At the PBEsol+D3(BJ) level, GaSb-I shows a Poisson's ratio (Voigt–Reuss–Hill average) of 0.258, a Vickers hardness (empirical model) of 4.888 GPa, a polycrystalline P-wave velocity of 4.190 km s⁻¹, a transverse sound velocity v_t of the polycrystalline aggregate of 2.394 km s⁻¹ and a Debye temperature from elastic constants of 260.4 K. Experiment gives it a Poisson's ratio of 0.31 (zincblende), a Knoop hardness of 4.41 GPa, a longitudinal speed of sound of 4.3 km/s, a transverse speed of sound of 2.52 km/s and a Debye temperature of 266 K. According to PBE+D3, gamma-CuBr has a Poisson's ratio (Voigt–Reuss–Hill average) of 0.418, a polycrystalline P-wave velocity of 3.488 km s⁻¹, a transverse sound velocity v_t of the polycrystalline aggregate of 1.307 km s⁻¹ and a Debye temperature from elastic constants of 155.7 K. As measured, CuBr (F-43m) has a longitudinal speed of sound of 3.33 km/s (single crystal, low temperature, resonant Brillouin scattering) and a Debye temperature of 163 K (from elastic constants, from the elastic constants measured by Hanson et al.). According to DFT (PBEsol), alpha-quartz SiO₂ (P3₂21) (remark: doubtful) has a Poisson's ratio (Voigt–Reuss–Hill average) of 0.039. Measurements on SiO2 (P3221) find a Poisson's ratio of 0.077 (quartz). According to DFT (r2SCAN), intermetallic Ir₃Pt (Pm3̄m) has a Poisson's ratio (Voigt–Reuss–Hill average) of 0.277, a polycrystalline P-wave velocity of 5.184 km s⁻¹, a transverse sound velocity v_t of the polycrystalline aggregate of 2.881 km s⁻¹ and a Debye temperature from elastic constants of 392.2 K.